Computed values

With PBEsol, we obtain for Si2CGe [P3m1, No. 156] (-2.4% axial strain in the [0001] direction) a volume of 15.0 Å³/atom.
With r²SCAN, we obtain for rhombohedral Ba2BiTaO6 a volume of 15.8 Å³/atom.
Calculations on CdHgZnTe3 [Cm] (Cm order with 57% unlike pairs) with PBE yield a volume of 33.8 Å³/atom.
Calculations on InAl2P3 [Cmc2_1, No. 36] (biaxial ε_∥ = -0.75%, (001) plane) with PBE yield a volume of 22.2 Å³/atom.
With PBEsol, we obtain for In2PSb [R3m, No. 160] (at 2 gigapascals) a volume of 28.6 Å³/atom.
Measurements on PbTiO3 (P4mm) at ambient pressure find a volume of 12.66 Å³/atom (90 K, diffraction). Calculations on cubic perovskite PTO (at 5 gigapascals) with LDA yield a volume of 11.4 Å³/atom.
As measured, unstrained NiGe (Pnma) has a volume of 13.40 Å³/atom (diffraction). With PBE, we obtain for MnP-type nickel germanide (biaxial ε_∥ = -3%, (010) plane) a volume of 13.4 Å³/atom.
With PBE, we obtain for CuBiO2 [P4mm, No. 99] (at 2 gigapascals) a volume of 14.7 Å³/atom.
When KCrS2 (R-3m) is measured, the volume is 19.99 Å³/atom (diffraction). Calculations on O3-potassium chromium disulfide with PBEsol yield a volume of 19.7 Å³/atom.
When Ag5PS4Cl2 (Amm2) is measured, the volume is 21.53 Å³/atom (diffraction). With PBE, we obtain for Ag5PS4Cl2 [Amm2, No. 38] a volume of 22.1 Å³/atom.
With PBE, we obtain for TiVSi4 [F222, No. 22] (biaxial ε_∥ = +2%, (100) plane) a volume of 14.0 Å³/atom.
With PBEsol, we obtain for TaSi4C5 [Imm2, No. 44] a volume of 11.0 Å³/atom.
Calculations on HfSiC2 [R3m, No. 160] with AM05 yield a volume of 12.9 Å³/atom.
With r²SCAN, we obtain for TaW2MoN4 [P-3m1, No. 164] a volume of 10.3 Å³/atom.
With PBE+D3(BJ), we obtain for VSn3S4Se4 [P-3m1] a volume of 22.4 Å³/atom.
With PBEsol, we obtain for Nb7CrN8 [P-3m1] a volume of 10.3 Å³/atom.